Calculated properties

We ran r²SCAN+D4, with HSE06's ε∞ on MnNb2O6 (Pbcn) and found that its static dielectric constant ε_0 is 23.1. In the lab, MnNb2O6 (Pbcn) shows a static permittivity of 22.4 (ceramic, microwave frequency).
When BiSbTeSe2 (R3m, no. 160) is calculated with r²SCAN+D4, the static dielectric constant ε_0 is 76.9. As measured, BiSbTeSe2 (alloy, R-3m) has a static permittivity of 200 (in the basal plane, Drude-Lorentz fit of far-infrared reflectivity).